Computed values

We ran r2SCAN+D3(BJ) on NbW$_{3}$Se$_{7}$Te (P3m1) (uniaxial strain ε = +1.5% along [1$\bar{1}$00]) and found that its density of electronic states g(E) within roughly 0.4 eV on either side of the Fermi level is 0.248 states/eV per atom, its strain-induced change in total energy is 2.093 meV/atom and its uniaxial stress σ (positive in tension) is 2.155 GPa.
We ran r2SCAN+rVV10 on Mn$_{6}$S$_{4}$SeTe (Cm) (remark: not the ground state) and found that its maximum spin magnetic moment on a single atom is 4.522 μ_B.
We ran MACE-MPA-0 (machine-learned potential) on KAg2PCl6 (R3) (+2% biaxial strain in the (0001) plane) and found that its volume per atom is 31.9 A^3/atom.
We ran PBEsol on TaCoAl$_{5}$ (P4/mmm) (at the lattice parameters of HfCoAl$_{5}$) and found that its density of electronic states g(E) within roughly 0.2 eV on either side of the Fermi level is 0.515 states/eV per atom.
When C$_{6}$FI$_{2}$N$_{3}$O$_{6}$ (C2) is calculated with HSE06+D3, the cell length a is 11.07 Å, the lattice parameter b is 8.756 Å, the lattice parameter c is 6.378 Å, the density ρ is 2.608 g/cm^3, the average nearest-neighbour interatomic distance is 1.372 Å and the ∠(a, c) of the conventional cell is 96.00 deg.
We ran r2SCAN on Hg$_{5}$Se$_{3}$Te$_{2}$ (Imm2) and found that its E$_{f}$ is -0.21 eV atom⁻¹.
We ran optPBE-vdW on C18H19I2FeN6O3S2 (Cc) and found that its maximum spin magnetic moment on a single atom is 0.857 μ_B.
We ran PBEsol on CeSi (Pnma) (uniaxial strain ε = -1.6% along [010]) and found that its cell length a is 8.189 Å, its lattice parameter b is 3.773 Å, its lattice parameter c is 5.720 Å, its density ρ is 6.321 g/cm^3, its average nearest-neighbour interatomic distance is 2.709 Å and its minimum distance from Ce to its nearest neighbors is 2.983 Å. In experiments on CeSi (Pnma), a = 8.301, b = 3.966, c = 5.965 Å (295 K, neutron powder diffraction, on the paper's own axes). In experiments on unstrained CeSi (Pnma), the density is 5.67 g/cm³ (X-ray density).
When PbHg$_{2}$ZnSe$_{4}$ (Pm) is calculated with SevenNet-l3i5 (machine-learned potential), the volume per atom is 30.9 A^3/atom.
When SnPt$_{2}$S$_{4}$Se$_{2}$ (P3m1) is calculated with SevenNet-0 (machine-learned potential) (remark: doubtful: it includes the strain energy of another functional's geometry), the E$_{f}$ is -0.33 eV atom⁻¹.
We ran HSE06+BSE on HfSiO4 (I41/amd) (+1% uniaxial strain along [001], other dimensions held) and found that its binding energy of the first direct exciton is 1.005 eV, its energy of the lowest optically active exciton is 6.572 eV and its n(589 nm) with excitonic effects is 2.022.
When anatase-type ZrO$_{2}$ is calculated with LDA, the m$_{e}$* is 0.60 m_0.
When Co$_{13}$Sn$_{3}$ (Pm$\bar{3}$m) is calculated with PET-OMat-S (machine-learned potential) (remark: without LO-TO splitting), the maximum zone-center phonon frequency (no LO-TO splitting) is 253 cm⁻¹.
When Ta$_{3}$Co$_{2}$Cu (P4/mmm) is calculated with MACE-MPA-0 (machine-learned potential), the compression modulus is 181 GPa.
We ran MACE-MPA-0 (machine-learned potential) on Ce2N2Cl5 (Cmmm) (at 1 GPa) and found that its volume per atom is 28.8 A^3/atom.
We ran PBEsol+DMFT on TaCo2 (Fd-3m) (+0.75% biaxial strain in the (001) plane) and found that its largest lasting magnetic moment of any d shell in the paramagnetic regime is 0.236 μ_B, its largest unscreened (instantaneous) d-shell local moment is 1.483 μ_B and its mass enhancement factor is 1.376.
When TlVN$_{2}$ (Fd$\bar{3}$m) is calculated with B3LYP, the Poisson's ratio (Voigt–Reuss–Hill average) is 0.379, the polycrystalline longitudinal sound velocity is 4.861 km s⁻¹, the polycrystalline shear wave velocity is 2.147 km s⁻¹ and the θ$_{D}$ from elastic constants is 276.8 K.
We ran SevenNet-l3i5 (machine-learned potential) on HfSnO$_{4}$ (P$\bar{4}$m2) and found that its volume per atom is 11.7 A^3/atom.
We ran optB88-vdW on B2 MgO and found that its m$_{e}$* is 0.25 m_0.
When Mo$_{2}$In$_{2}$C (P6$_{3}$/mmc) is calculated with r2SCAN, the density of electronic states g(E) within roughly 0.2 eV on either side of the Fermi level is 0.453 states/eV per atom.
We ran rVV10 on C$_{10}$H$_{9}$NO$_{2}$ (P2$_{1}$) and found that its volume per atom is 9.4 A^3/atom. In the lab, C10H9NO2 (P21) shows a volume of 9.85 Å³/atom (294 K, diffraction).
We ran rMS-RPBEl on an atomically thin sheet of Sn$_{2}$SeTe (at the lattice parameters of Ge$_{2}$SeTe) and found that its work function φ is 3.10 eV.
When BaSrTi$_{2}$O$_{6}$ (P4/mmm) (biaxial ε$_{∥}$ = +1.6%, (001) plane) is calculated with WC, the computed band gap is 1.71 eV. Measurements on Ba0.5Sr0.5TiO3 (alloy, Pm-3m) find an optical gap of 3.2 eV (film, spin-coated at 8000 rpm on Si, annealed at 850 C, Tauc plot from reflectance).
When KScTe$_{4}$ (P4/nbm) is calculated with r2SCAN (remark: doubtful: the gap is so narrow that the bands may be crossed or inverted), the computed band gap is 0.14 eV.
We ran HSE06 on FeCuBi$_{2}$O$_{6}$ (R3) (remark: not the ground state; doubtful: the result may have an error that comes from the set-up or the analysis) and found that its energy at which optical absorption first reaches 10 per micrometre is 0.947 eV, its reflectance at 589 nm is 47.59 %, its refractive index n (λ = 589 nm) is 2.296, its absorption index k at 589 nm is 2.581, its refractive index n (λ = 193 nm) is 2.273 and its absorption index k at 193 nm is 1.754.
When LaC$_{2}$ (Fm$\bar{3}$m) (at the lattice parameters of LaN$_{2}$) is calculated with AM05, the computed band gap is 0.00 eV. Experimentally, unstrained LaC2 (tI6 (CaC2 type), I4/mmm) has a band gap of 0 eV (a metal, no gap).
When SrPbF6 (R-3) is calculated with WC (remark: doubtful: it includes the strain energy of another functional's geometry), the E$_{f}$ is -2.70 eV atom⁻¹.
When Cd$_{3}$Zn$_{2}$SSe$_{4}$ (R3m) is calculated with MACE-MPA-0 (machine-learned potential), the lowest zone-center optical phonon frequency (negative if imaginary) is 24.78 cm⁻¹.
We ran PBEsol on SrFeAlSe$_{4}$ (P4/nbm) (at 2 GPa) and found that its net spin moment is 0.66 μB/atom.
When Fe$_{2}$In$_{3}$ (P$\bar{3}$m1) (biaxial ε$_{∥}$ = +2%, (0001) plane) is calculated with AM05, the net spin moment is 0.87 μB/atom.
When Ba2PVN4 (P4mm) is calculated with PBEsol, the volume per atom is 14.7 A^3/atom.
When Si$_{2}$C$_{3}$ (C2/m) (uniaxial strain ε = +2% along [100]) is calculated with PBEsol, the volume per atom is 10.0 A^3/atom.